{"compound": "Li2MgCoF6", "space_group": "R3", "method": "r2SCAN", "calculated widest gap near the Fermi level [eV]": 1.983, "calculated gap between filled and empty levels [eV]": 1.983}
{"compound": "6H-ZnS", "system": "Hg on the Zn site (site 1 of 3), 16.7% Hg doping", "experiment": "undoped ZnS (6H, P63mc): band gap = 3.84 eV", "method": "HSE06", "calculated widest gap near the Fermi level [eV]": 1.991, "calculated gap between filled and empty levels [eV]": 1.991}
{"compound": "SrVP2O8", "space_group": "C2/m", "method": "BEEF-vdW", "calculated widest gap near the Fermi level [eV]": 1.132, "calculated gap between filled and empty levels [eV]": 0.155}
{"compound": "open-framework Si (Si24)", "space_group": "Cmcm", "experiment": "band gap = 1.3 eV (open-framework Si24, quasidirect)", "method": "MS0", "calculated widest gap near the Fermi level [eV]": 1.082, "calculated gap between filled and empty levels [eV]": 1.082}
{"compound": "cinnabar-type CdTe", "experiment": "CdTe (F-43m): band gap = 1.45 eV (bulk)", "method": "MS0", "calculated widest gap near the Fermi level [eV]": 0.277, "calculated gap between filled and empty levels [eV]": 0.277}
{"compound": "SrCu3O4", "space_group": "Cmmm", "method": "HSE06", "remark": "doubtful", "calculated widest gap near the Fermi level [eV]": 2.662, "calculated gap between filled and empty levels [eV]": 2.662, "largest spin moment on one atom [μB]": 0.651}
{"compound": "BaGe7P12", "space_group": "R-3", "system": "Sn substituting for Ge (6-fold site), 1 in 14", "experiment": "undoped BaGe7P12 (R-3): band gap = 1.6 eV (powder, diffuse reflectance)", "method": "PBEsol", "calculated widest gap near the Fermi level [eV]": 1.022, "calculated gap between filled and empty levels [eV]": 1.022}
{"compound": "NaYP2S6", "space_group": "P-1", "system": "neutral S monovacancy (site 3 of 6), 40-atom simulation cell", "method": "r2SCAN", "calculated widest gap near the Fermi level [eV]": 2.780, "calculated gap between filled and empty levels [eV]": 2.780}
{"compound": "AgHg2BS4", "space_group": "Pmn21", "system": "Au substituting for Hg, 1 in 8", "method": "HSE06", "calculated widest gap near the Fermi level [eV]": 1.515, "calculated gap between filled and empty levels [eV]": 0.000}
{"compound": "Cd2GeAs4", "space_group": "Pnma", "method": "LAK", "calculated widest gap near the Fermi level [eV]": 0.645, "calculated gap between filled and empty levels [eV]": 0.645}
{"compound": "GaAlSb2", "space_group": "P-4m2", "system": "Ge substituting for Ga (site 1 of 2), 1 in 6", "method": "HSE06", "calculated widest gap near the Fermi level [eV]": 0.582, "calculated gap between filled and empty levels [eV]": 0.000}
{"compound": "In2TiF6", "space_group": "C2/m", "system": "Cl on the F site (site 1 of 2), 1 out of 18", "method": "PBEsol", "calculated widest gap near the Fermi level [eV]": 1.514, "calculated gap between filled and empty levels [eV]": 1.514}
{"compound": "rhombohedral LaAlO3", "space_group": "R-3c", "system": "Nb substituting for La, 1 in 8", "experiment": "undoped LaAlO3 (perovskite, R-3c): band gap = 5.6 eV", "method": "HISS", "remark": "doubtful", "calculated widest gap near the Fermi level [eV]": 3.202}
{"compound": "UNiO4", "space_group": "Imma", "system": "neutral U monovacancy, 24-atom simulation cell", "method": "CAM-B3LYP", "remark": "doubtful: the moment doesn't fit the electron count, so bands are partly filled on this k-mesh", "calculated widest gap near the Fermi level [eV]": 0.335, "calculated gap between filled and empty levels [eV]": 0.000, "net spin moment of the cell [μB]": 4.5, "largest spin moment on one atom [μB]": 1.226}
{"compound": "Ag2CO3", "space_group": "P21/m", "experiment": "band gap = 2.5 eV (monoclinic)", "method": "SCAN", "calculated widest gap near the Fermi level [eV]": 0.751, "calculated gap between filled and empty levels [eV]": 0.751}
{"compound": "Sr3V2O8", "space_group": "R-3m", "experiment": "optical gap = 3.75 eV (powder, diffuse reflectance edge)", "method": "DD-r2SCANH", "calculated widest gap near the Fermi level [eV]": 6.368, "calculated gap between filled and empty levels [eV]": 6.368}
{"compound": "ZnAl2O4 spinel", "space_group": "Fd-3m", "system": "Bi on the Al site, 1 out of 8", "method": "HSE06", "calculated widest gap near the Fermi level [eV]": 3.353, "calculated gap between filled and empty levels [eV]": 3.353}
{"compound": "ordered PtS1.5Se0.5", "system": "Cl on the S site (site 3 of 3) in a sheet, 1 out of 18", "method": "r2SCAN", "calculated widest gap near the Fermi level [eV]": 1.482, "calculated gap between filled and empty levels [eV]": 0.000}
{"compound": "CaV2O5", "space_group": "Pmmn", "method": "r2SCAN50", "remark": "doubtful", "calculated widest gap near the Fermi level [eV]": 7.947}
{"compound": "Ca3MgO4", "space_group": "P4/mmm", "system": "S on the O site (next to 6 Ca), 1 out of 16", "method": "B3LYP", "calculated widest gap near the Fermi level [eV]": 5.445, "calculated gap between filled and empty levels [eV]": 5.445}
{"compound": "chalcopyrite ZnSnSb2", "system": "Y on the Sn site, 12.5% Y doping", "experiment": "undoped ZnSnSb2 (chalcopyrite, I-42d): band gap = 0.4 eV (298 K)", "method": "HSE06", "calculated widest gap near the Fermi level [eV]": 0.567, "calculated gap between filled and empty levels [eV]": 0.000}
{"compound": "CdZn5S6", "space_group": "Cm", "method": "N12-SX", "calculated widest gap near the Fermi level [eV]": 3.211, "calculated gap between filled and empty levels [eV]": 3.211}
{"compound": "Cs2LiTlCl6", "space_group": "Fm-3m", "method": "RS-DDH", "remark": "doubtful", "calculated widest gap near the Fermi level [eV]": 3.870}
{"compound": "Ba2ZnO3", "space_group": "C2/c", "system": "P substituting for O (site 3 of 4), 1 in 12", "method": "r2SCAN0", "remark": "doubtful", "calculated widest gap near the Fermi level [eV]": 2.191}
{"compound": "SrPb2O2Cl2", "space_group": "C2/m", "system": "neutral Sr-on-Pb antisite defect, 28-atom simulation cell", "method": "HSE06", "calculated widest gap near the Fermi level [eV]": 3.516, "calculated gap between filled and empty levels [eV]": 3.516}
{"compound": "Zn2SiO4-II", "system": "Pb on the Zn site, 1 out of 8", "experiment": "undoped Zn2SiO4 (willemite, R-3): band gap = 5.4 eV", "method": "HSE06", "calculated widest gap near the Fermi level [eV]": 3.660, "calculated gap between filled and empty levels [eV]": 3.660}
{"compound": "ordered In0.25Ga0.25Al0.5P", "space_group": "Amm2", "system": "neutral In self-interstitial, 32-atom simulation cell", "method": "HSE06", "calculated widest gap near the Fermi level [eV]": 1.248, "calculated gap between filled and empty levels [eV]": 0.000}
{"compound": "TiMo4S8Se2", "system": "neutral Se-on-Mo antisite defect (site 3 of 4) in a sheet, 30-atom simulation cell", "method": "HSE06", "calculated widest gap near the Fermi level [eV]": 0.562, "calculated gap between filled and empty levels [eV]": 0.065}
{"compound": "Al7P5As2", "space_group": "R3m", "system": "neutral O interstitial, 56-atom simulation cell", "method": "r2SCAN+D4", "calculated widest gap near the Fermi level [eV]": 1.503, "calculated gap between filled and empty levels [eV]": 1.503}
{"compound": "TiV3O8", "space_group": "Pm", "system": "Cr on the vanadium site (site 1 of 3), 1 out of 6", "method": "r2SCAN0", "remark": "doubtful", "calculated widest gap near the Fermi level [eV]": 3.786}
{"compound": "CaThI6", "space_group": "R-3", "system": "neutral Ca-on-Th antisite, 32-atom cell", "method": "LDA", "remark": "doubtful: the moment doesn't fit the electron count, so bands are partly filled on this k-mesh", "calculated widest gap near the Fermi level [eV]": 2.722, "calculated gap between filled and empty levels [eV]": 0.000}
{"compound": "Lu3ScO6", "space_group": "R-3", "system": "La substituting for Sc (site 1 of 2), 1 in 4", "method": "DD-r2SCANH", "calculated widest gap near the Fermi level [eV]": 6.313, "calculated gap between filled and empty levels [eV]": 6.313}